Computed values

Formula, Symmetry, Method, Result, expt.
C7H11Cl3O, "P-1, triclinic", r2SCAN+rVV10, per-atom electron population of the occupied Cl(3p) states 5.1; Cl 3p-band center vs. VBM (occupied states) -3.34 eV, -
Gd3AgSnS7, "P63, hexagonal", r²SCAN, energy above the ground-state hull 17 meV per atom; cohesive energy (E_coh) 4.84 eV/atom; crystallographic density Dx 5.79 g/cm3; formation enthalpy with spin-orbit coupling -1.597 eV/atom, -
AuHf3N2, "P63/mmc, hexagonal", r²SCAN, minimum Hf–N interatomic distance 2.24 Å; minimum Au–Hf interatomic distance 2.89 Å, -
NbTe3O9, "Cc, monoclinic", HSE06, maximum magnitude of the atomic-sphere moment μ(O) 0.21 Bohr magnetons, -
Y3Pd2Ge4, "C2/m, monoclinic", r²SCAN, avg. Bader charge (Y) 1.77 e; avg. Bader charge (Pd) -1.11 e; avg. Bader charge (Ge) -0.77 e, -
Cs2Ni3S4, "Fmmm, orthorhombic", r²SCAN, bulk modulus B 25 GPa, -
CeAgCl5, C2/c, r2SCAN+rVV10, "valence-band hole effective mass at an angle of 14° to c 3.1 m₀; b-axis hole mass mh,b 9.7 m₀; m* of holes at 14° from the normal to (100) 13 m₀", -
CuIn5Se8, P-42m, HSE06, calculated electronic band gap 1.1 eV, CuIn5Se8 (P-42m): band gap = 1.32 eV (film)
AgAuGa2Se4, "I-4, tetragonal", r2SCAN+rVV10 shifted to the HSE06 gap, calculated offset of the absorption onset above the band gap 0.07 eV; direct-transition absorption onset at α = 10 × 10⁴ cm⁻¹ 2.32 eV; coefficient of direct absorption for 589 nm light 8.0 per μm; photovoltaic efficiency limit of a 0.5 μm film from direct optical transitions 24.9 %, -
Mg4Pd2Zn3, "P-3m1, trigonal", r²SCAN, imaginary part of the interband dielectric function at 3 eV 7.3; imaginary part of the interband dielectric function at 5 eV 4.2, -
Eu2CrH6, "Fm-3m, cubic", HSE06, calculated electronic band gap 0.0 eV, -
TlAmS2, R-3m, HSE06, calculated minimum vertical gap between the valence and conduction bands 2.18 eV, -
CsTlHfF6, "P312, trigonal", r2SCAN with spin–orbit coupling, valence-band spin-splitting energy 8 meV; conduction-band spin splitting 18 meV; spin-splitting parameter α of the conduction band 0.12 eV Å, -
TlSb(SO4)2, "P-3, trigonal", HSE06, calculated electronic band gap 5.3 eV, -
Ca2Ru2O7, "Ima2, orthorhombic", r²SCAN, avg. Bader charge (Ca) 1.62 e; avg. Bader charge (Ru) 2.18 e; avg. Bader charge (O) -1.09 e, -
Sr3Zn2Ge2, "C2/m, monoclinic", r²SCAN, "plasma frequency ωp 2.62 eV; root mean square (RMS) electron velocity on the Fermi surface 3.96 ×10⁵ m/s; bulk resistivity × electron mean free path 31.3 ×10⁻¹⁶ Ω m²; ħω_p,min 1.77 eV; maximum Drude plasma frequency 3.08 eV; ρλ product along the best axis 22.0 ×10⁻¹⁶ Ω m²", -